ordered WS<sub>1.5</sub>Se<sub>0.5</sub> (Pm), 2D sheet, 2-layer slab by rev-vdW-DF2 (remark: doubtful) => electron affinity (EA) 3.50 eV
BiTeI (P3m1), 2D sheet, 1-layer-thick film by HSEsol (remark: doubtful) => electron affinity (EA) 3.90 eV
BiSc<sub>3</sub>Se<sub>2</sub>Te<sub>3</sub>S, 2D sheet by PBE+SOC (remark: doubtful) => electron affinity (EA) 5.03 eV
InSbSTe2, sheet by r2SCAN+D4 (remark: doubtful) => electron affinity (EA) 5.16 eV
(11-20) YScInN<sub>3</sub> surface (P3m1), 8.4 Å slab by DFT (PBE) => electron affinity (EA) 2.79 eV
Sn<sub>4</sub>Mg<sub>3</sub>CdO<sub>8</sub>, 2D sheet by r2SCAN meta-GGA (remark: doubtful) => electron affinity (EA) 3.54 eV
alpha-As2Te3 (C2/m), (100) surface, 20.9 Å film by DFT (PBE) => electron affinity (EA) 4.30 eV
(110) NaAgO surface (F-43m), 4.0 Å slab by DFT (PBE) => electron affinity (EA) 4.08 eV
rhombohedral MoS<sub>2</sub>, 2D sheet, 1-layer-thick film by PBE+D3(BJ) => electron affinity (EA) 4.10 eV [measured: MoS2 (P63/mmc): electron affinity 4 eV]
Cd2ZnSSe2 (I-4m2), (100) surface, 6.3 Å film by DFT (PBE) => electron affinity (EA) 4.10 eV
(010) ordered AlAs<sub>0.75</sub>Sb<sub>0.25</sub> surface (Cm), 10.3 Å slab by DFT-LDA => electron affinity (EA) 4.52 eV
(100) YScAlN<sub>3</sub> surface (C2/m), 9.6 Å slab by DFT (PBE) => electron affinity (EA) 2.38 eV
PbO (Pmn2<sub>1</sub>), 2D sheet, 2-layer slab by HSE06@PBE => electron affinity (EA) 2.54 eV
Ga2PSb (P3m1), (11-20) surface, 6.2 Å film by DFT (PBEsol) => electron affinity (EA) 4.69 eV
(110) ordered InTe<sub>0.5</sub>S<sub>0.5</sub> surface (Pmn2<sub>1</sub>), 7.8 Å slab by DFT (PBEsol) => electron affinity (EA) 4.69 eV
CdS, thin film exposing the (110) face, about 15 Å thick, with tellurium in place of the outermost sulfur by HSE06@PBE => electron affinity (EA) 4.13 eV
InGaSb2 (P3m1), (11-20) surface, 6.7 Å film by DFT (PBEsol) => electron affinity (EA) 4.45 eV
(110) zinc-blende GaP surface, 17.3 Å slab by PBE+D3(BJ) => electron affinity (EA) 4.25 eV [measured: electron affinity 3.74 eV ((110) face, photoemission ionisation energy less the band gap)]
InS (P63/mmc), sheet, 1 layer by RPBE+D3(BJ) => electron affinity (EA) 4.54 eV
(10-10) Mg<sub>3</sub>SeTe<sub>2</sub> surface (P6<sub>3</sub>mc), 7.8 Å slab by DFT (PBE) => electron affinity (EA) 3.45 eV
(11-20) Pb<sub>3</sub>C<sub>2</sub>Ge surface (P3m1), 6.0 Å slab by DFT-LDA => electron affinity (EA) 3.81 eV
(11-20) SnGeSeTe surface (R3m), 8.4 Å slab by revPBE => electron affinity (EA) 3.70 eV
GeSc2SeTe3 (Imm2), (010) surface, 11.6 Å film by DFT (PBEsol) => electron affinity (EA) 4.34 eV
(010) SnS surface (Pnma), 6.0 Å slab by DFT (PBEsol) => electron affinity (EA) 4.28 eV [measured: SnS (Pnma): electron affinity 3.65 eV (single crystal, 300 K, XPS and IPES)]